Calculated properties

[HSE06] HfIr2Sc (space group P4/mmm, no. 123), (110)-oriented surface, slab thickness = 8.8 Å: calculated band gap = 0.00 eV
[HSE06] CaO (space group P6_3/mmc, no. 194), (11-20)-oriented surface, slab thickness = 9.9 Å: calculated band gap = 3.65 eV [experiment: bulk CaO (rocksalt, Fm-3m): band gap = 6.9 eV]
[HSE12] FrPbBi (space group Imm2): calculated band gap = 0.99 eV
[HISS] Ge6Ir4Y (space group I-42m, no. 121), (001)-oriented surface, slab thickness = 8.9 Å: calculated band gap = 0.00 eV
[HSE06] STi (space group I4_1md, no. 109), (100)-oriented surface, slab thickness = 11.2 Å: calculated band gap = 0.35 eV
[PBEsol] Ta2Pb2Se3S (space group Cm): calculated band gap = 0.00 eV
[r2SCAN] Ga2GeN2SiSr4 (space group Pm, no. 6): calculated band gap = 0.20 eV
[HSE06] Ge3O9PbSi (space group P-6c2, no. 188): calculated band gap = 4.76 eV
[TASK] Au5Cs4K (space group P4/mmm, no. 123), (110)-oriented surface, slab thickness = 8.8 Å: calculated band gap = 2.57 eV
[HISS] CaRuSn, (100) film, about 9 Å thick (on the ordered crystal's own axes): calculated band gap = 0.00 eV
[HSE06] Ca6S5 (space group C2/m, no. 12), (010)-oriented surface, slab thickness = 6.0 Å: calculated band gap = 1.33 eV
[LDA] IrNiTaZn (space group I-4m2, no. 119), (100)-oriented surface, slab thickness = 7.8 Å: calculated band gap = 0.00 eV
[HSE06] CsHg2Te4Tl (space group I222, no. 23): calculated band gap = 1.69 eV
[HSE06] AgGaTe2 (space group R3m), (11-20) surface, 8.9 Å film: calculated band gap = 1.40 eV [experiment: bulk AgGaTe2 (chalcopyrite, I-42d): band gap = 1.35 eV]
[HSEsol] GeSi (space group Fmmm, no. 69), (110)-oriented surface, 12.7 Å film with H-terminated surfaces: calculated band gap = 1.15 eV [experiment: Si0.5Ge0.5 (alloy, amorphous): optical gap = 1.45 eV (film, hydrogenated a-Si,Ge:H, about 50 at.% Ge, glow discharge, Tauc plot)]
[PBEsol] Hf2Pt3Pd (space group P4mm), (110) surface, 4.8 Å film: calculated band gap = 0.00 eV
[GW (G0W0@r2SCAN)] InRbSSe (space group P2/m, no. 10): calculated band gap = 2.49 eV
[HSE06] Zn5Se2Te3 (space group Imm2): calculated band gap = 1.80 eV
[HSE06] Ge2I8K3Rb (space group Amm2, no. 38): calculated band gap = 1.43 eV
[PBEsol] CoNiPd2 (space group R3m, no. 160): calculated band gap = 0.00 eV
[HSE06] BRu (space group I4_1md, no. 109), (110)-oriented surface, slab thickness = 4.0 Å: calculated band gap = 0.17 eV
[HISS+SOC] Br6SnZr (space group C2/m, no. 12), nanosheet, layer count 2: calculated band gap = 2.97 eV
[LDA] AlNbRh2 (space group P4/mmm, no. 123), (110)-oriented surface, slab thickness = 8.1 Å: calculated band gap = 0.00 eV
[HSE12s] Cu2LaNi (space group P-1, no. 2), (001)-oriented surface, slab thickness = 12.0 Å: calculated band gap = 0.00 eV
[HSE06] GeNi4Zn3 (space group I4/mmm, no. 139): calculated band gap = 0.00 eV
[HSEsol] Hf3S2Se6Ti (space group C2, no. 5), nanosheet, layer count 2: calculated band gap = 0.84 eV
[LAK] Pb2SeTe (space group I4_1/amd, no. 141): calculated band gap = 1.08 eV [experiment: PbSe0.5Te0.5 (alloy, Fm-3m): band gap = 0.3 eV (300 K, optical gap)]
[r2SCAN] AlCa4Ga2 (space group R-3m, no. 166): calculated band gap = 0.00 eV
[r2SCAN] Rb4Au2O (space group C2/m), (010) surface, 8.7 Å film: calculated band gap = 1.26 eV
[TASK] CN2Nd2O2 (space group P-3m1, no. 164): calculated band gap = 1.06 eV
[HSE06] AsIn3P2 (space group Pmm2, no. 25): calculated band gap = 1.05 eV
[rVV10] GeInTe (space group C2/m, no. 12): calculated band gap = 0.00 eV